Computed values

* BaSrHf2O6 (P4/mmm): rSCAN computed minimum vertical band gap 4.495 eV
* 1T-NbTe2 (P-3m1): PBE+D3(BJ) V/N 25.0 Å^3/atom; vs expt.: NbTe2 (C2/m): volume = 26.20 Å³/atom (diffraction)
* Ga2PSb (Cm): LDA D(E) averaged from about 0.2 eV below to about 0.2 eV above EF 0.346 states/eV per atom
* TiTaN (Cmmm), +3.6% shear strain between [100] and [001]: GGA-PBE computed band gap 0.00 eV
* Cs2In2Mn2O7 (P-31m): PBE+U largest single-site spin moment (m_max) 4.090 μB
* LaRuCo2Ga6 (Cmcm): GGA-PBE a-axis length 7.076 Å, lattice constant b 24.34 Å, c lattice constant 4.159 Å
* Cu2F3 (R-3c), cell parameters taken from Ag2F3: WC D(E) averaged from about 0.2 eV below to about 0.2 eV above EF 1.016 states/eV per atom, spin polarisation of the electronic states near the Fermi level -99.60 %, largest single-site spin moment (m_max) 0.401 μB
* trigonal Te (P3121), +2.25% shear strain between [1-100] and [11-20]: PET-MAD-S 1.6+D3(BJ) (machine-learned potential) lowest zone-centre optic mode frequency (negative when imaginary) 85.29 cm^-1
* B2S2Te (I41md), at 4.5 GPa: GGA-PBE a-axis length 6.130 Å, c lattice constant 8.560 Å, mass density 4.405 g/cm3, nearest-neighbor distance averaged over all atoms 1.981 Å, shortest Te–X distance (X in the first shell) 2.239 Å, longest Te–neighbour distance in the first coordination sphere 2.239 Å
* HfZrTa2Te8 (P2/m): PBE+D3(BJ) D(E) averaged from about 0.4 eV below to about 0.4 eV above EF 0.478 states/eV per atom
* Sc2GaAlO6 (P-6m2): GGA-PBE electron effective mass 0.56 m_0
* CsCuVN2 (P-4m2): GGA-PBEsol enthalpy of formation -0.34 eV/atom
* WMoTe4 (P-6m2): rVV10 (remark: doubtful) hole effective mass (harmonic mean over directions) 1.380 m_0
* moissanite-6H (carborundum), initial space group P63mc: BLYP computed band gap 2.32 eV; vs expt.: band gap = 3.0 eV (6H, 300 K, indirect)
* GaAlPSb (Pmm2): GLLB-SC computed band gap 0.68 eV
* rhombohedral bismuth iron oxide (R3c), ε_biax = -1.5% in the (0001) plane: CHGNet 0.3.0 (machine-learned potential) E(ε) − E(0) 3.643 meV per atom, direction-averaged in-plane stress σip (positive for tension) -3.003 GPa
* CuAl4 (R-3m): GGA-PBE mass density 3.704 g/cm3, nearest-neighbor distance averaged over all atoms 2.696 Å, a-axis length 2.830 Å, c lattice constant 33.24 Å, mean bond length between the Cu site and its 6 nearest neighbours 2.607 Å
* GaB3N2P2 (Pmm2): PBE+D3(BJ) (remark: doubtful) mean high-frequency relative permittivity 8.940, static refractive index n(0) averaged over directions 2.990
* alpha-tungsten monoboride (I41/amd), ε_biax = -2% in the (001) plane: LDA a-axis length 3.039 Å, c lattice constant 17.09 Å, mass density 16.39 g/cm3, nearest-neighbor distance averaged over all atoms 2.052 Å, shortest B–X distance (X in the first shell) 1.842 Å, longest B–neighbour distance in the first coordination sphere 1.842 Å; vs expt.: unstrained WB (I41/amd): density = 15.2 g/cm³ (298 K); unstrained WB (α-MoB type, tetragonal, I41/amd): a = 3.115, c = 16.92 Å
* Fe21In2B6 (Fm-3m): GGA-PBE largest single-site spin moment (m_max) 2.680 μB
* Mn2Fe2CoNi3 (P4mm), at 20 GPa: GGA-PBE D(E) averaged from about 0.2 eV below to about 0.2 eV above EF 1.791 states/eV per atom, largest single-site spin moment (m_max) 0.563 μB
* In4PAs3 (P-43m), under uniaxial strain of +1.6% in the [111] direction: PET-OMAD-S (machine-learned potential) (remark: without LO-TO splitting) highest-frequency Γ mode without LO–TO splitting 293 cm^-1
* ScGe2SbTe5 (P3m1), ε = +1.6% along [1-100], all other strain components zero: rev-vdW-DF2 nearest-neighbor distance averaged over all atoms 2.931 Å, shortest Sb–X distance (X in the first shell) 2.973 Å, longest Sb–neighbour distance in the first coordination sphere 3.277 Å
* VCuNi (Imm2), on the lattice of VPtNi: RPBE D(E) averaged from about 0.2 eV below to about 0.2 eV above EF 0.816 states/eV per atom, average Fermi velocity 2.860 10⁵ m/s
* CsCuS2 (Cmcm): GGA-PBEsol (remark: doubtful) ε(0) 7.7
* chalcopyrite magnesium silicon nitride, -3.6% biaxial strain parallel to (001), zero out-of-plane strain: CHGNet 0.3.0 (machine-learned potential) E(ε) − E(0) 30.47 meV per atom, direction-averaged in-plane stress σip (positive for tension) -14.02 GPa
* CsH2SbO4 (P21), ε_biax = -2.25% in the (001) plane: revPBE electron effective mass 0.73 m_0
* α-trisilicon tetranitride (P31c), ε_biax = +1% in the (11-20) plane: GGA-PBEsol V/N 10.7 Å^3/atom; vs expt.: unstrained Si3N4 (P31c): volume = 10.49 Å³/atom (diffraction)
* CuLi2Sb (Fm-3m): r²SCAN (remark: doubtful) lowest zone-centre optic mode frequency (negative when imaginary) 42.25 cm^-1
* TiSO5 (Pnma), ε_biax = +0.8% in the (100) plane: GGA-PBE a-axis length 11.14 Å, lattice constant b 5.347 Å, c lattice constant 6.703 Å, mass density 2.661 g/cm3, nearest-neighbor distance averaged over all atoms 1.570 Å, shortest S–X distance (X in the first shell) 1.467 Å; vs expt.: TiSO5 (Pnma): a = 10.953, b = 5.152, c = 6.426 Å (298 K, diffraction, on the paper's own axes); unstrained TiSO5 (orthorhombic, Pmn21): density = 2.96 g/cm³
* SnGe2Si2 (R3m): PET-OMat-S (machine-learned potential) incompressibility 60 GPa
* Na2MgC2O6 (R-3): MACE-MPA-0 (machine-learned potential) V/N 11.0 Å^3/atom; vs expt.: volume = 10.52 Å³/atom (diffraction)